First-principles data

With PET-MAD-S 1.6 (machine-learned potential), we obtain for Hg2SiTe4 (I-42m) (remark: without LO-TO splitting) a highest phonon wavenumber at q = 0 (without LO–TO splitting) of 344 cm⁻¹. Calculations on Zr4InSnN2 (P-6m2) with PBEsol yield a stiffness matrix element C33 of 256.3 GPa, a stiffness matrix element C44 of 93.62 GPa, a Poisson's ratio (Hill) of 0.265, a longitudinal wave speed cL in a polycrystal of 5.832 km s⁻¹, a transverse wave speed cT in a polycrystalline solid of 3.297 km s⁻¹ and an elastic Debye temperature θD of 425.1 K. With optPBE-vdW, we obtain for SrCu2S2 (I4/mmm) a lowest optical phonon frequency at Γ (imaginary shown as negative) of 64.63 cm⁻¹. With MACE-MPA-0 (machine-learned potential), we obtain for BeOsSn (I4mm) a formation energy per atom of 0.02 eV atom⁻¹. Calculations on vacancy-ordered double perovskite cesium hafnium bromide (starting from the I4/m structure) with PBEsol yield an energy difference ΔE with respect to the Fm-3m phase of -0.02 meV atom⁻¹. With optB88-vdW, we obtain for BaAg2Sn2 (I4/mmm) a cell volume per atom of 28.5 Å3/atom. Measurements on it find a volume of 26.26 Å³/atom (diffraction). Calculations on TiGaSi (Cmcm) (+1.6% [010] uniaxial strain) with r2SCAN yield a longest Si bond length in the first coordination shell of 3.215 Å and an avg. transverse strain εT of -0.300 %. With r2SCAN+D4, we obtain for magnesium selenate (I-4) ((001)-plane biaxial strain: +1.5%, cell clamped out of plane) a calculated smallest direct gap of 4.985 eV. Calculations on CsIrTe2 (P63/mmc) with r2SCAN yield an orientationally averaged effective hole mass (harmonic average) of 1.081 m₀. Calculations on EuGe2-type calcium disilicide (P-3m1) with TPSS yield a DOS near EF (about ±0.2 eV) of 0.177 states/eV per atom and an average Fermi velocity of 6.537 10⁵ m/s. With PBEsol, we obtain for Ga2BiAsO8 (Cmmm) (on the lattice of Ga2BiSbO8) (remark: doubtful: differences from other cells or methods may come from unequal k-meshes, smearings or other settings) a lowest optical phonon frequency at Γ (imaginary shown as negative) of 100.5 cm⁻¹. With B1WC, we obtain for InGaAlN3 (P3m1) (-3% biaxial strain in the (11-20) plane) a calculated band gap Eg of 2.02 eV. Calculations on Co3IrSb4Te4 (R3) with r2SCAN yield a maximum zone-centre vibrational frequency of the computational cell of 243.7 cm⁻¹ and an energy of mixing ΔE_mix (reference states: IrSbTe and CoSbTe, both in space group P213) of 6.040 meV atom⁻¹. Calculations on Ba2Ag5LaSe5S (Cm) with PBEsol yield an elastic Debye temperature θD of 204.2 K and an orientationally averaged effective hole mass (harmonic average) of 0.559 m₀. Calculations on Ca2PtSe (P4/mmm) with PET-MAD-S 1.6 (machine-learned potential) yield a bulk modulus B0 of 49 GPa. Calculations on WMo2Ni (I4/mmm) with HSE06 (remark: without LO-TO splitting) yield a highest phonon wavenumber at q = 0 (without LO–TO splitting) of 212 cm⁻¹. Calculations on gamma′-gallium selenide (R-3m) with r2SCAN0 yield a calculated band gap Eg of 2.63 eV. When GaSe (layered) is measured, the band gap is 2.05 eV (300 K, direct). With r2SCAN-L, we obtain for YTaN2O (Ima2) a calculated band gap Eg of 1.29 eV. When YTaN2O (alloy, Pnma) is measured, the band gap is 2.1 eV (diffuse reflectance). Calculations on Cs3TeF (Pm-3m) with HSE06 yield a calculated smallest direct gap of 2.954 eV. Calculations on Al2Ga2GeSb2Te (C2) with HSE06 yield a maximum zone-centre vibrational frequency of the computational cell of 358.0 cm⁻¹ and an energy of mixing ΔE_mix (reference states: Ga4GeSb2Te and Al4GeSb2Te, both in space group I-42m) of 1.271 meV atom⁻¹. Calculations on BaSr2W2O9 (R3m) with r2SCAN yield a me* of 0.89 m₀. Calculations on Mg2NbRh4In (P4/mmm) with PBEsol yield a stiffness matrix element C44 of 93.64 GPa, a Poisson's ratio (Hill) of 0.319, a longitudinal wave speed cL in a polycrystal of 5.413 km s⁻¹, a transverse wave speed cT in a polycrystalline solid of 2.788 km s⁻¹ and an elastic Debye temperature θD of 375.3 K. Calculations on K2Cd2OSe2 (C2/m) with r2SCAN yield a cell volume per atom of 25.4 Å3/atom. Calculations on Nb6V (C2/m) with MACE-MPA-0 (machine-learned potential) yield a formation energy per atom of 0.02 eV atom⁻¹. With LDA+SOC, we obtain for L12 Pd3Cu (remark: doubtful) an average Fermi velocity of 3.110 10⁵ m/s. With PBEsol, we obtain for ordered RbLiSe0.5Te0.5 (P4mm) a calculated smallest direct gap of 2.270 eV. Calculations on Cs2HfBr2I4 (C2/m) with PBEsol (remark: doubtful) yield an orientationally averaged effective hole mass (harmonic average) of 0.802 m₀. With HSE06, we obtain for CaF2-type cobalt disilicide ((111)-plane biaxial strain: +2%, cell clamped out of plane) a calculated band gap Eg of 0.00 eV. With PBEsol, we obtain for GaAu2Sb (R-3m) a stiffness matrix element C13 of 90.92 GPa, a stiffness matrix element C33 of 95.69 GPa, a stiffness matrix element C44 of 37.46 GPa, a Poisson's ratio (Hill) of 0.406, a longitudinal wave speed cL in a polycrystal of 3.227 km s⁻¹ and a transverse wave speed cT in a polycrystalline solid of 1.286 km s⁻¹. Calculations on HfNbCr4 (F-43m) (+3% (110) biaxial strain) with r2SCAN (remark: without LO-TO splitting) yield a highest phonon wavenumber at q = 0 (without LO–TO splitting) of 364 cm⁻¹. Calculations on ScYAl2N4 (P2/m) with r2SCAN yield an orientationally averaged effective hole mass (harmonic average) of 0.472 m₀, an arithmetic mean of the Voigt and Reuss shear moduli of 130.3 GPa, an E_VRH of 326.0 GPa, a Poisson's ratio (Hill) of 0.251 and a longitudinal wave speed cL in a polycrystal of 9.080 km s⁻¹. With PET-OMAD-S (machine-learned potential), we obtain for cadmium oxide (Fm-3m) (-0.75% (110) biaxial strain) (remark: without LO-TO splitting) a highest phonon wavenumber at q = 0 (without LO–TO splitting) of 282 cm⁻¹. In experiments on unstrained CdO (rocksalt, Fm-3m), the highest zone-centre phonon is 262 cm⁻¹ (infrared measurements).